With hybrid DFT (HSE06), we obtain for AgNaSe$_4$W in #23 a calculated smallest direct band-gap energy E$_g$,dir of 1.66 eV.

With hybrid DFT (HSE06), we obtain for Cs2LiRhBr6 in P-3m1 a calculated smallest direct band-gap energy E$_g$,dir of 2.96 eV.

With hybrid DFT (HSE06), we obtain for Cu2MgSiTe4 in P-42m a calculated smallest direct band-gap energy E$_g$,dir of 0.74 eV.

Calculations on FeSe$_2$Tl in #12 with hybrid DFT (HSE06) yield a calculated smallest direct band-gap energy E$_g$,dir of 1.92 eV.

Calculations on GeHKSi in #164 with hybrid DFT (HSE06) yield a calculated smallest direct band-gap energy E$_g$,dir of 2.22 eV.

Calculations on Ga$_2$GeO$_6$Sr in #12 with hybrid DFT (HSE06) yield a calculated smallest direct band-gap energy E$_g$,dir of 5.48 eV, a mass density of 5.07 g/cm^3 and a formation energy ΔE$_{cp}$ relative to the most competing phases of 58 meV atom⁻¹.

Calculations on PbMgO3 in R-3 with hybrid DFT (HSE06) yield a calculated smallest direct band-gap energy E$_g$,dir of 2.77 eV, a mass density of 7.68 g/cm^3 and a formation energy ΔE$_{cp}$ relative to the most competing phases of 22 meV atom⁻¹.

Experimentally, P2Si (Pbam) has an optical gap of 1.89 eV (300 K, optical absorption). Calculations on o-P$_2$Si in #55 with DFT (r2SCAN) yield a calculated smallest direct band-gap energy E$_g$,dir of 1.55 eV.